Computed values

PET-MAD-S 1.6 (machine-learned potential) run on CsCl-type ITl finished: formation energy = -0.88 eV/atom; vs expt.: ITl (Cmcm): formation enthalpy -123.8 kJ/mol (298 K)
rev-vdW-DF2 run on SSeZr (P-3m1), freestanding sheet, 1 ML (remark: doubtful) finished: electron affinity = 5.32 eV
PBE+rVV10L run on CdI2-type HfS2, freestanding sheet, 4-layer-thick film finished: ionization energy = 6.37 eV
r²SCAN run on AlAsIn2N2 (Pm), Se at the N position (site 1 of 4), 25% Se substitution finished: density of states within about 0.4 eV of the Fermi level = 0.175 states/eV per atom
GGA-PBE run on CuPt-ordered AlAs2Ga (11-20) surface, 6.1 Å thick film finished: surface energy = 0.68 J/m2
PBE+D3(BJ) run on CaBe2Ge2 (P4/nmm), (100) surface, 4.0 Å film finished: work function = 3.80 eV
PBE+D3(BJ) run on MgO6Zn5 (P31m) finished: mean electron effective mass = 0.18 m_e
GGA-PBE run on Ca3Cl2Cu2O4 (101) surface (I4/mmm), 7.6 Å thick film finished: density of states within about 0.2 eV of the Fermi level = 0.423 states/eV per atom
GGA-PBEsol run on AsF6Na (Fm-3m) finished: formation energy = -2.36 eV/atom
GGA-PBEsol run on AlInO3 (R3c) finished: hole mass (harmonic mean over directions) = 2.707 m_e
GGA-PBE run on Ge2LiN6NaSi2 (Cm) finished: calculated widest gap near the Fermi level = 3.335 eV, calculated gap between filled and empty levels = 3.335 eV
r²SCAN run on Ag2AlCu (010) surface (Cm), 7.4 Å thick film finished: surface energy = 1.31 J/m2
GGA-PBE run on FeSi-type RuSi (001) surface (P213), 7.1 Å thick film finished: mean distance to the nearest neighbour = 2.425 Å, distance between the film's outermost nuclei = 5.466 Å, shortest distance between two atoms = 2.411 Å
vdW-DF-cx run on rhombohedral BaTiO3 (R3m), La substituting for Ba, under -1.6% of biaxial strain in the (0001) plane, 1 in 7 (remark: doubtful: it includes the strain energy of another functional's geometry) finished: substitution energy = -1.21 eV
PBE+D3 run on BiHg2Li (Fm-3m), neutral Li vacancy, 32-atom simulation cell finished: density of states within about 0.4 eV of the Fermi level = 0.326 states/eV per atom
PBE0@PBE run on AlCl3 (C2/m), freestanding sheet, 1 ML finished: calculated band gap = 7.86 eV
GGA-PBEsol run on CoNiSi4 (P4/mmm), neutral Co vacancy, biaxial ε∥ = -2% on (001), 24 atoms/cell finished: mean outward shift of the defect site's first shell of neighbours = -0.051 Å, largest shift of a host atom = 0.051 Å
LDA run on AlN2Nb (11-20) surface (R-3m), 4.3 Å thick film (remark: doubtful: it includes the strain energy of another functional's geometry) finished: surface energy = 3.19 J/m2
GGA-PBE run on As2CoFe (010) surface (Pmn21), 10.4 Å thick film (remark: doubtful: it includes the strain energy of another functional's geometry) finished: surface energy = 2.08 J/m2
GGA-PBEsol run on HfN2W (11-20) surface (P-6m2), 3.7 Å thick film finished: density of states within about 0.2 eV of the Fermi level = 0.524 states/eV per atom
HSE run on Cl2CsK (P21/m), neutral Cl vacancy (7-fold site), 32-atom simulation cell finished: calculated widest gap near the Fermi level = 4.762 eV, calculated gap between filled and empty levels = 0.303 eV, net spin moment of the cell = 1 μB, largest spin moment on one atom = 0.023 μB
GGA-PBE run on AuLi2P (0001) surface (P63/mmc), 15.6 Å thick film finished: mean distance to the nearest neighbour = 2.526 Å, distance between the film's outermost nuclei = 14.09 Å, shortest distance between two atoms = 2.479 Å
GGA-PBE run on As2MgSn (R3m) (remark: doubtful) finished: density of states within about 0.2 eV of the Fermi level = 0.077 states/eV per atom
r2SCAN+D3(BJ) run on MgSnO2 (Pm), neutral O vacancy (site 4 of 6), 24-atom cell finished: calculated widest gap near the Fermi level = 0.977 eV, calculated gap between filled and empty levels = 0.977 eV
GGA-PBE run on half-Heusler NiSiTi (110) surface, 3.9 Å thick film finished: electron affinity = 3.99 eV
GGA-PBEsol run on Co2Ni2Rh (Immm) finished: density = 10.07 g/cm³, mean distance to the nearest neighbour = 2.418 Å, lattice constant a = 2.521 Å, lattice constant b = 3.523 Å, lattice constant c = 12.55 Å, mean distance from Co to its 12 nearest neighbours = 2.483 Å
BLYP run on CuIr (R-3m) finished: density of states within about 0.2 eV of the Fermi level = 1.168 states/eV per atom, mean Fermi velocity = 3.760 10⁵ m/s
GGA-PBEsol run on GeHfO4 (P2/c) finished: volume = 12.1 Å³/atom; vs expt.: GeHfO4 (I41/a): volume 10.34 Å³/atom (diffraction)
GGA-PBEsol run on Ge2N4Sn (P21/m) finished: shear modulus (Hill average) = 54.48 GPa, Young's modulus (Hill average) = 146.8 GPa, highest zone-centre vibration of the computed cell = 881.4 cm⁻¹, energy of mixing from Sn3N4 and Ge3N4 in the P63/m structure = 34.87 meV/atom
HSE run on Bi3La, (111) thin film, around 9 Å in thickness finished: calculated band gap = 0.00 eV
PBE+D3 run on Sb2S3 (Pnma), sheet, 1 layer finished: ionization energy = 5.69 eV
PBE+D3(BJ) run on rock-salt AsIn (001) surface (Fm-3m), 14.4 Å thick film (remark: doubtful: it includes the strain energy of another functional's geometry) finished: surface energy = 0.60 J/m2; vs expt.: AsIn (F-43m): surface energy 0.43 J/m² (single crystal, (110) face, indentation)